GGA-PBEsol predicts that Ag₃In₃Sn₂ in Pm has a ΔE_f of 0.0 eV/atom.
AM05 gives CdHgS2 in Cm a conduction-band effective mass of 0.06 m_0.
DFT-LDA gives a sheet of Hf4ZrSe10 an ionization potential (IP) of 5.6 eV.
GGA-PBEsol predicts that Cd₃CoS₄ in Amm2 has a largest local spin magnetic moment μ_spin of 2.353 Bohr magnetons.
revPBE predicts that ZrTi₂VO₈ in Cmm2 has a largest local spin magnetic moment μ_spin of 0.929 Bohr magnetons.
WC gives ordered KCd₀.₅Zn₀.₅As in P-6m2 (remark: doubtful: the cell is unstable against strain in DFT) a polycrystalline shear modulus in the Voigt-Reuss-Hill approximation of 15.76 GPa, a Young's modulus (Voigt–Reuss–Hill average) of 40.41 GPa, an elastic modulus C11 of 73.63 GPa, an elastic modulus C12 of 46.21 GPa, an elastic modulus C13 of 11.04 GPa and an elastic modulus C33 of 33.57 GPa.
GGA-PBE gives Y6ScGaN8 in P2/m a conduction-band effective mass of 0.19 m_0.
SevenNet-0 (machine-learned potential) gives a 2D form of NiO (remark: without LO-TO splitting) a maximum zone-center phonon frequency (no LO-TO splitting) of 294 cm⁻¹.
DFT-LDA gives a 2D form of WReS₄ (uniaxial strain ε_yy = +1%, y in-plane and ⊥ shortest lattice vector) a work function Φ of 4.6 eV.
GGA-PBEsol predicts that ordered Ta₀.₃₇₅Nb₀.₆₂₅N in P3m1 (uniaxial strain ε = +1% along [0001]) has a V/N of 11 Å³ per atom.
DFT-LDA predicts that rock-salt HfC in Fm-3m has a D(E) averaged from about 0.2 eV below to about 0.2 eV above E_F of 0.144 states/eV per atom, a polycrystalline shear modulus in the Voigt-Reuss-Hill approximation of 197.4 GPa, a Young's modulus (Voigt–Reuss–Hill average) of 475.6 GPa, an elastic modulus C11 of 580.9 GPa, an elastic modulus C12 of 111.7 GPa and an elastic modulus C44 of 175.9 GPa. Experimentally, it has a shear modulus of 193 GPa (polycrystal, 298 K, C/Hf 0.967, adjusted to zero porosity), a Young's modulus of 420 GPa (rocksalt, 298 K), a C11 of 500 GPa (B1 NaCl, 298 K), a C12 of 114 GPa (B1 NaCl, 298 K) and a C44 of 180 GPa.
MACE-MPA-0 (machine-learned potential) predicts that NaAgTa₂O₆ in R3 (P = 2 GPa) has a V/N of 12 Å³ per atom.